First-principles data

Calculations on Ta2WMoP4 (P3m1) with r²SCAN yield a density of states within about 0.2 eV of the Fermi level of 0.408 states/eV per atom.
Calculations on SrCdSn2 (Amm2) (cell parameters taken from CaCdSn2) with GGA-PBE yield a density of states within about 0.2 eV of the Fermi level of 0.374 states/eV per atom and a mean Fermi velocity of 6.797 10⁵ m/s.
Calculations on Mg2AuAgZn2 (P-6m2) with GGA-PBE yield a density of states within about 0.2 eV of the Fermi level of 0.283 states/eV per atom.
Calculations on Mg3Zr3Tl2 (Amm2) with LAK yield a density of states within about 0.2 eV of the Fermi level of 0.671 states/eV per atom.
Calculations on Ni2In-type Cu2In with WC yield a density of states within about 0.2 eV of the Fermi level of 0.184 states/eV per atom.
Calculations on CoFe (Cmmm) (-1% biaxial strain in the (001) plane) with revPBE yield a density of states within about 0.2 eV of the Fermi level of 0.792 states/eV per atom, a spin polarisation near the Fermi level of -61.66 %, a largest spin moment on one atom of 2.655 μB, an energy relative to the unstrained cell of 2.847 meV/atom and a mean in-plane stress, positive in tension of -4.052 GPa. In the lab, unstrained CoFe (Pm-3m) shows an ordered moment of 2.9 μB (for Fe, ordered alloy, neutron diffraction and magnetometer).
With r²SCAN, we obtain for CrCoBr4 (Cmmm) (P = 4 GPa) a density of states within about 0.2 eV of the Fermi level of 0.435 states/eV per atom, a spin polarisation near the Fermi level of 100 % and a largest spin moment on one atom of 3.210 μB.
Calculations on Hf4CN2 (I4/mmm) (on the lattice of Nb4CN2) with vdW-DF-cx yield a density of states within about 0.2 eV of the Fermi level of 0.468 states/eV per atom.
With LAK, we obtain for WMoN2 (Pmm2) a density of states within about 0.2 eV of the Fermi level of 0.501 states/eV per atom and a mean Fermi velocity of 5.744 10⁵ m/s.
Calculations on ZrSeTe (P63mc) (on the lattice of MoSeTe) with PBE+D3(BJ) yield a density of states within about 0.2 eV of the Fermi level of 0.892 states/eV per atom.
Calculations on Ti2CN (P4/mmm) (cell parameters taken from Zr2CN) with GGA-PBE yield a density of states within about 0.2 eV of the Fermi level of 0.451 states/eV per atom, a mean Fermi velocity of 4.569 10⁵ m/s, a shear modulus (Hill average) of 80.48 GPa, a Young's modulus (Hill average) of 178.5 GPa, an elastic constant C11 of 222.6 GPa and an elastic constant C12 of -47.06 GPa. When unstrained Ti2CN (alloy, Fm-3m) is measured, the Young's modulus is 430 GPa (sound velocity).
Calculations on TiNb2CN2 (I4mm) with TPSS yield a density of states within about 0.2 eV of the Fermi level of 0.407 states/eV per atom.
Calculations on ZnB2CSi (Pmn21) (at 4.5 GPa) with GGA-PBEsol yield a density of states within about 0.2 eV of the Fermi level of 0.139 states/eV per atom.
Calculations on PtTe (R-3m) (+1.5% isotropic strain within the (0001) plane) with r²SCAN yield a density of states within about 0.2 eV of the Fermi level of 0.470 states/eV per atom and a mean Fermi velocity of 7.982 10⁵ m/s.
Calculations on Hf3TiC4 (Cmmm) ([010], [100] shear strain component = +3%) with GGA-PBE yield a density of states within about 0.2 eV of the Fermi level of 0.144 states/eV per atom, an energy relative to the unstrained cell of 5.618 meV/atom and a shear stress of 4.974 GPa.
Calculations on BaFe2P2I2 (Immm) with GGA-PBEsol (remark: doubtful: the cells may differ in a second way, such as a distortion that only some of them made, so their differences needn't come from the stated change) yield a density of states within about 0.2 eV of the Fermi level of 0.369 states/eV per atom, a spin polarisation near the Fermi level of 0.25 % and a largest spin moment on one atom of 1.219 μB.
With GGA-PBE, we obtain for Ca3TiCAs2 (P-6m2) (at 4 GPa) (remark: not the ground state) a density of states within about 0.2 eV of the Fermi level of 0.549 states/eV per atom, a spin polarisation near the Fermi level of 3.81 % and a largest spin moment on one atom of 0.513 μB.
Calculations on AuGaSe2 (P-3m1) with GGA-PBEsol yield a density of states within about 0.2 eV of the Fermi level of 0.374 states/eV per atom and a mean Fermi velocity of 6.084 10⁵ m/s.
With GGA-PBEsol, we obtain for Fe2Pt3Co3 (P4mm) (+2.4% biaxial strain in the (001) plane) a density of states within about 0.2 eV of the Fermi level of 0.929 states/eV per atom, a spin polarisation near the Fermi level of -45.64 %, a largest spin moment on one atom of 2.930 μB and a mean in-plane stress, positive in tension of 5.878 GPa.
Calculations on PdCuSn2 (Pnnm) (on the lattice of AuCuSn2) with GGA-PBE yield a density of states within about 0.2 eV of the Fermi level of 0.473 states/eV per atom.
With PBE+SOC, we obtain for Mo2SiGe3 (Amm2) a density of states within about 0.2 eV of the Fermi level of 0.189 states/eV per atom.
With GGA-PBE, we obtain for Sn6Ge3Si (R3m) a density of states within about 0.2 eV of the Fermi level of 0.150 states/eV per atom.
With WC, we obtain for MnFe7 (P2/m) (+3% isotropic strain within the (001) plane) a density of states within about 0.2 eV of the Fermi level of 0.970 states/eV per atom, a spin polarisation near the Fermi level of 41.29 % and a largest spin moment on one atom of 2.384 μB.
Calculations on ZrSb2 (Fddd) with LDA yield a density of states within about 0.2 eV of the Fermi level of 0.678 states/eV per atom.